Compound	Symmetry	System	Theory	Remark	Result	experimental value
NbAu6Ag	C2/m	-1.2% uniaxial strain along [001]	r2SCAN meta-GGA	-	lattice constant a 9.076 Å; unit-cell edge length b 4.176 Å; length of lattice vector c 8.254 Å; mass per unit volume 16.48 g/cm^3; mean nearest-neighbor separation 2.861 Å; shortest Ag–X distance (X in the first shell) 2.900 Å	-
BaAl2ZrO6	No. 155	at 6 GPa	r2SCAN meta-GGA	-	lattice constant a 5.295 Å; length of lattice vector c 12.97 Å; mass per unit volume 5.989 g/cm^3; mean nearest-neighbor separation 1.977 Å; shortest Al–X distance (X in the first shell) 1.853 Å; d_max from Al to its first coordination shell 1.984 Å	-
ordered TaW4.5Mo0.5	No. 164	-	r2SCAN meta-GGA	-	lattice constant a 4.503 Å; length of lattice vector c 11.08 Å; mass per unit volume 18.03 g/cm^3; mean nearest-neighbor separation 2.745 Å; shortest Mo–X distance (X in the first shell) 2.730 Å; d_max from Mo to its first coordination shell 2.750 Å	-
MgCd2Sn2O5	No. 8	-	DFT (PBEsol)	doubtful	lattice constant a 12.30 Å	-
MnCo7	No. 187	-	DFT (PBEsol)	doubtful	lattice constant a 4.925 Å; length of lattice vector c 3.927 Å; mass per unit volume 9.411 g/cm^3; mean nearest-neighbor separation 2.422 Å	-
V2MoO8	C2/m	at 4 GPa	r2SCAN meta-GGA	-	lattice constant a 19.06 Å; unit-cell edge length b 3.689 Å; length of lattice vector c 3.818 Å; mass per unit volume 4.031 g/cm^3; mean nearest-neighbor separation 1.754 Å; shortest Mo–X distance (X in the first shell) 1.844 Å	-
1T-silicon ditelluride	No. 164	-3% uniaxial strain along [11-20]	r2SCAN+D3(BJ)	-	lattice constant a 3.800 Å; length of lattice vector c 6.758 Å; mass per unit volume 5.703 g/cm^3; mean nearest-neighbor separation 2.689 Å; shortest Si–X distance (X in the first shell) 2.689 Å; d_max from Si to its first coordination shell 2.727 Å	unstrained SiTe2 (CdI2 type, P-3m1): density 4.39 g/cm³ (pycnometry)
LaCoSi2	No. 63	-	r2SCAN meta-GGA	-	lattice constant a 4.233 Å; unit-cell edge length b 16.55 Å; length of lattice vector c 4.084 Å; mass per unit volume 5.895 g/cm^3; mean nearest-neighbor separation 2.501 Å	-
ordered Cd0.375Hg0.625O	No. 1	at 8 GPa	r2SCAN+D3(BJ)	-	lattice constant a 5.935 Å; unit-cell edge length b 5.963 Å; length of lattice vector c 6.630 Å; mass per unit volume 11.22 g/cm^3; mean nearest-neighbor separation 2.124 Å; shortest Cd–X distance (X in the first shell) 2.256 Å	-
VTi5C6	No. 12	-	r2SCAN meta-GGA	-	lattice constant a 5.263 Å; unit-cell edge length b 9.122 Å; length of lattice vector c 5.266 Å; mass per unit volume 5.048 g/cm^3; mean nearest-neighbor separation 2.132 Å; conventional unit-cell parameter β 109.5 °	-
Y8Te3	No. 166	at 4 GPa	r2SCAN meta-GGA	-	lattice constant a 3.858 Å; length of lattice vector c 76.83 Å; mass per unit volume 5.502 g/cm^3; mean nearest-neighbor separation 3.180 Å; shortest Y–X distance (X in the first shell) 2.988 Å; d_max from Y to its first coordination shell 3.858 Å	-
copper cobalt tin sulfide	No. 42	-	DFT (PBEsol)	-	lattice constant a 7.528 Å; unit-cell edge length b 7.561 Å; length of lattice vector c 10.47 Å; mass per unit volume 4.826 g/cm^3; mean nearest-neighbor separation 2.252 Å; shortest S–X distance (X in the first shell) 2.205 Å	Cu2CoSnS4 (tetragonal, I-42m): density 4.56 g/cm³ (calculated from lattice parameters, X-ray)
SrBi2TiO6	R3	at 3 GPa	HSE06 hybrid DFT	-	lattice constant a 5.858 Å; length of lattice vector c 14.55 Å; mass per unit volume 7.481 g/cm^3; mean nearest-neighbor separation 2.077 Å; shortest Bi–X distance (X in the first shell) 2.193 Å; d_max from Bi to its first coordination shell 2.404 Å	-
In2AlGa2P4As	No. 8	-2.4% uniaxial strain along [100]	HSE06 hybrid DFT	-	lattice constant a 20.31 Å; unit-cell edge length b 4.014 Å; length of lattice vector c 5.737 Å; mass per unit volume 4.384 g/cm^3; mean nearest-neighbor separation 2.397 Å; shortest In–X distance (X in the first shell) 2.525 Å	-
ordered Ta8Al0.5Ga0.5	No. 12	at 7.5 GPa	r2SCAN meta-GGA	-	lattice constant a 10.18 Å; unit-cell edge length b 9.563 Å; length of lattice vector c 6.741 Å; mass per unit volume 16.05 g/cm^3; mean nearest-neighbor separation 2.796 Å; shortest Al–X distance (X in the first shell) 2.797 Å	-
C10H8Br2F2Sb2Pt	No. 2	-	HSE06+D3	-	lattice constant a 4.006 Å; unit-cell edge length b 8.836 Å; length of lattice vector c 10.05 Å; mass per unit volume 3.614 g/cm^3; mean nearest-neighbor separation 1.355 Å; shortest C–X distance (X in the first shell) 1.080 Å	-
osmium tetrachloride	No. 65	+1% biaxial strain in the (001) plane	HSE06+D3	-	lattice constant a 8.157 Å; unit-cell edge length b 8.803 Å; length of lattice vector c 3.582 Å; mass per unit volume 4.287 g/cm^3; mean nearest-neighbor separation 2.302 Å; shortest Cl–X distance (X in the first shell) 2.253 Å	OsCl4 (Cmmm): a = 7.929, b = 8.326, c = 3.56 Å (experimental cell quoted from Inorg. Chem. 16, on the paper's own axes); unstrained OsCl4 (phase not stated): density 4.38 g/cm³ (293 K)
C18H16Cl2N4Pd	P-1	at 2 GPa	HSE06+D3	-	lattice constant a 6.813 Å; unit-cell edge length b 7.507 Å; length of lattice vector c 9.093 Å; mass per unit volume 1.995 g/cm^3; mean nearest-neighbor separation 1.200 Å; shortest Cl–X distance (X in the first shell) 2.286 Å	C18H16Cl2N4Pd (P-1): a = 7.166, b = 7.916, c = 9.529 Å (293 K, X-ray diffraction, on the paper's own axes)
MoPd	No. 51	+4.5% biaxial strain in the (100) plane	r2SCAN meta-GGA	-	lattice constant a 4.330 Å; unit-cell edge length b 2.841 Å; length of lattice vector c 5.179 Å; mass per unit volume 10.55 g/cm^3; mean nearest-neighbor separation 2.717 Å; shortest Pd–X distance (X in the first shell) 2.748 Å	-
YIr2Si2	P4/nmm	+1.2% uniaxial strain along [001]	r2SCAN meta-GGA	-	lattice constant a 4.095 Å; length of lattice vector c 9.943 Å; mass per unit volume 10.54 g/cm^3; mean nearest-neighbor separation 2.546 Å; shortest Si–X distance (X in the first shell) 2.384 Å; d_max from Si to its first coordination shell 2.423 Å	unstrained YIr2Si2 (P4/nmm): a = 4.094, c = 9.686 Å (powder XRD)
PtNb2Te6	No. 12	at 2 GPa	r2SCAN+rVV10	-	lattice constant a 13.33 Å; unit-cell edge length b 3.540 Å; length of lattice vector c 11.04 Å; mass per unit volume 8.148 g/cm^3; mean nearest-neighbor separation 2.707 Å; mean Te-site bond distance (CN = 3) 2.783 Å	-
Pd2CoSn4	No. 12	+1.5% biaxial strain in the (001) plane	r2SCAN meta-GGA	-	lattice constant a 13.37 Å; unit-cell edge length b 3.735 Å; length of lattice vector c 6.432 Å; mass per unit volume 8.743 g/cm^3; mean nearest-neighbor separation 2.606 Å; shortest Pd–X distance (X in the first shell) 2.710 Å	-
MnAgIn2Te4	No. 121	-3% biaxial strain in the (001) plane	DFT (PBEsol)	-	lattice constant a 6.291 Å; length of lattice vector c 13.09 Å; mass per unit volume 5.788 g/cm^3; mean nearest-neighbor separation 2.691 Å; shortest In–X distance (X in the first shell) 2.852 Å; d_max from In to its first coordination shell 2.852 Å	-
Sc3YN2	No. 194	-	r2SCAN meta-GGA	-	lattice constant a 3.245 Å; length of lattice vector c 22.26 Å; mass per unit volume 4.120 g/cm^3; mean nearest-neighbor separation 2.396 Å; shortest N–X distance (X in the first shell) 2.207 Å; d_max from N to its first coordination shell 2.300 Å	-
sulfur trioxide	No. 63	-	HSE06+D3	-	lattice constant a 5.603 Å; unit-cell edge length b 9.583 Å; length of lattice vector c 5.752 Å; mass per unit volume 1.722 g/cm^3; mean nearest-neighbor separation 1.406 Å	SO3 (γ, Pna21): density 2.29 g/cm³
CoPt5	No. 123	-	DFT (PBEsol)	-	lattice constant a 2.728 Å; length of lattice vector c 11.56 Å; mass per unit volume 19.98 g/cm^3; mean nearest-neighbor separation 2.664 Å	-
krypton	No. 194	-	HSE06+D3	-	lattice constant a 4.284 Å; length of lattice vector c 6.998 Å; mass per unit volume 2.502 g/cm^3; mean nearest-neighbor separation 4.284 Å; shortest Kr–X distance (X in the first shell) 4.284 Å; d_max from Kr to its first coordination shell 4.285 Å	Kr (P63/mmc): a = 4 Å (film, 26 K); Kr (fcc, Fm-3m): density 2.826 g/cm³ (solid)
Mo3Pt2	P63/mmc	-	DFT (PBEsol)	-	lattice constant a 3.863 Å; length of lattice vector c 13.71 Å; mass per unit volume 12.71 g/cm^3; mean nearest-neighbor separation 2.593 Å	-
rutile tin dioxide	-	-	r2SCAN meta-GGA	-	lattice constant a 4.766 Å; length of lattice vector c 3.208 Å; mass per unit volume 6.869 g/cm^3; mean nearest-neighbor separation 2.062 Å	a = 4.72, c = 3.16 Å (rutile type), density 6.95 g/cm³ (298 K)
TiAg	No. 123	-	DFT (PBEsol)	-	lattice constant a 2.774 Å; length of lattice vector c 4.227 Å; mass per unit volume 7.952 g/cm^3; mean nearest-neighbor separation 2.774 Å; d_min(Ag–any atom) 2.774 Å	a = 2.902, c = 4.077 Å (diffraction)
MgGa3	No. 221	-	DFT (PBEsol)	-	lattice constant a 4.144 Å; mass per unit volume 5.449 g/cm^3; mean nearest-neighbor separation 2.930 Å	-
CrCo3Sb4	No. 164	spins parallel	DFT (PBEsol)	-	lattice constant a 3.883 Å; length of lattice vector c 10.40 Å; mass per unit volume 8.757 g/cm^3; mean nearest-neighbor separation 2.557 Å	-